DFT results

Calculations on PtSeS in R3m with HSE06 with spin-orbit coupling where it matters, over all directions yield an effective mass of electrons of 0.47 mₑ.
With r2SCAN, without spin-orbit coupling, over all directions, we obtain for the barium iodide BaI2 in Fm-3m, no. 225 an effective mass of electrons of 0.66 mₑ.
With HSE06 with spin-orbit coupling where it matters, we obtain for the bismuth sulfide Bi2S3 in R-3m, no. 166 an effective mass of electrons of 0.24 mₑ. Measurements on Bi2S3 (Pnma) find an electron mass of 0.76 m_e (polycrystal, 3.4e+19 carriers per cm³, 295 K).
Calculations on NaSbSe2 in R-3m, no. 166 with HSE06 with spin-orbit coupling where it matters yield an effective mass of electrons of 0.20 mₑ.
Calculations on O1-NiO2 in P-3m1 with r2SCAN+U+rVV10, without spin-orbit coupling, over all directions yield an effective mass of electrons of 0.89 mₑ.
With HSE06 with spin-orbit coupling where it matters, over all directions, we obtain for SiTeSe in P21/c, no. 14 (carriers: electrons) an effective mass of electrons of 0.90 mₑ.
With HSE06 with spin-orbit coupling where it matters, over all directions, we obtain for half-Heusler NbIrGe in F-43m, no. 216 an effective mass of electrons of 0.27 mₑ.
Calculations on the lithium zinc gallium oxide LiZnGaO3 in P21, no. 4 with r2SCAN meta-GGA yield an effective mass of electrons of 0.36 mₑ.
With HSE06 with spin-orbit coupling where it matters, over all directions, we obtain for P4S6 in F-43m, no. 216 an effective mass of electrons of 0.60 mₑ.
With HSE06 with spin-orbit coupling where it matters, we obtain for Hg3Be4Te7 in C2 (carriers: both) an effective mass of electrons of 0.42 mₑ.
Calculations on the cadmium gold aluminum sulfide Cd2AuAlS4 in I-42m, no. 121 with r2SCAN, without spin-orbit coupling, over all directions yield an effective mass of electrons of 0.19 mₑ.
With HSE06 with spin-orbit coupling where it matters, we obtain for SrPbSe2 in R-3m an effective mass of electrons of 0.25 mₑ.